[r²SCAN] Pd3Al [Pm-3m]: density of electronic states g(E) within roughly 0.2 eV on either side of the Fermi level = 0.747 states/eV per atom, average Fermi velocity = 3.742 10⁵ m/s, Voigt–Reuss–Hill shear modulus = 57.52 GPa, polycrystalline Young's modulus (Hill) = 156.2 GPa, elastic stiffness coefficient c11 = 222.6 GPa, elastic stiffness coefficient c12 = 164.1 GPa
[r²SCAN] NbW5Mo6 [Immm, orthorhombic]: a-axis lattice constant = 4.479 Å, cell length b = 6.339 Å, unit-cell parameter c = 13.45 Å, ρ = 13.81 g/cc, average distance from each atom to its closest neighbor = 2.727 Å
[HSE] BaIrO3 [P63/mmc, hexagonal]: volume per atom = 14.6 Å³ per atom [experiment: BaIrO3 (Pm-3m): volume 13.79 Å³/atom (diffraction)]
[HSE] ordered CaI1.5Br0.5 [P-3m1, trigonal]: calculated Eg (direct) = 3.639 eV, directional harmonic mean hole mass ⟨1/mh*⟩⁻¹ = 0.697 m_e
[PET-OMat-S (machine-learned potential)] Al2B4As3PSb2 [Cm], +3% uniaxial strain along [010]: elastic strain energy = 6.999 meV per atom, stress along the uniaxial loading direction (positive for tension) = 4.096 GPa
[r²SCAN] Sr2Ta2O7 [Cmc21], +1.5% uniaxial strain along [010], other dimensions held: electron effective mass m* = 0.73 m_e
[MACE-MPA-0 (machine-learned potential)] ordered Mo0.5W0.5Co2Ni [Cmmm, orthorhombic], biaxial ε∥ = +1.2%, (010) plane: elastic strain energy = 4.394 meV per atom, ⟨σ∥⟩ (tension positive) = 4.760 GPa
[HSE] ordered CsPt2Se0.5S2.5 [Cm, monoclinic]: calculated Eg (direct) = 2.181 eV
[PET-OMat-S (machine-learned potential)] Ca2Ni3P [R-3m]: K0 = 92 GPa
[r²SCAN+rVV10] Co2TaSi2 [I4/mmm, tetragonal] (remark: doubtful: it includes the strain energy of another functional's geometry): formation enthalpy = -0.45 eV atom⁻¹
[HSE06+BSE] C5N4 [R3c, rhombohedral], (11-20) in-plane biaxial strain of +3%, no out-of-plane cell relaxation: median of the optical transition energies = 10.56 eV
[HSE] Co3CuSe4S4 [C2/m, monoclinic], [010]–[100] shear strain: +1.5%: calculated VBM–CBM gap = 0.00 eV
[HSE] CoMnS3 [P21/m, monoclinic]: calculated VBM–CBM gap = 0.00 eV
[rSCAN] ordered AlP0.2As0.4Sb0.4 [I-4m2, tetragonal]: electron effective mass m* = 0.23 m_e
[HSE] Na2AuCoO4 [Pm], +1% biaxial strain in the (100) plane: magnetic moment per atom = 0.00 μ_B/atom
[TASK] TaRh2 [Cmcm]: density of electronic states g(E) within roughly 0.2 eV on either side of the Fermi level = 0.600 states/eV per atom